{"formula": "AgBiOI2", "sg": "P4/nmm", "xc": "r2SCAN+rVV10", "volume [Å³/atom]": 26.1}
{"formula": "Cs2CaMgF6", "sg": "R-3m", "xc": "r2SCAN0", "volume [Å³/atom]": 17.1}
{"formula": "NaClO2", "sg": "C2/c", "xc": "r²SCAN", "volume [Å³/atom]": 14.7}
{"formula": "MnGeCl4", "sg": "Fdd2", "xc": "r2SCAN+U", "volume [Å³/atom]": 24.3}
{"formula": "Lu5Ni2In4", "sg": "Pbam", "xc": "r²SCAN", "volume [Å³/atom]": 21.8}
{"formula": "TlFeO3", "sg": "Pnma", "xc": "r2SCAN+U", "volume [Å³/atom]": 11.4, "measured": "volume 11.28 Å³/atom (diffraction)"}
{"formula": "Cs2Li3CrO4", "sg": "Ibam", "xc": "r²SCAN", "volume [Å³/atom]": 15.7}
{"formula": "chromium diiodide", "sg": "Immm", "xc": "r2SCAN+rVV10", "volume [Å³/atom]": 38.6, "measured": "CrI2 (Cmc21): volume 33.43 Å³/atom (diffraction)"}
{"formula": "NaLaTc2O6", "sg": "Pmn21", "xc": "r²SCAN", "volume [Å³/atom]": 11.9}
{"formula": "(H3O)H2SO4(HSO4)·H2O", "sg": "P1", "xc": "r²SCAN", "volume [Å³/atom]": 10.6, "measured": "H4SO5 (P21/c): volume 9.63 Å³/atom (160 K, diffraction)"}
{"formula": "manganese chloride", "sg": "I-42d", "xc": "r2SCAN+U", "volume [Å³/atom]": 28.2}
{"formula": "Mo2RuB2", "sg": "P4/mbm", "xc": "r²SCAN", "volume [Å³/atom]": 11.1}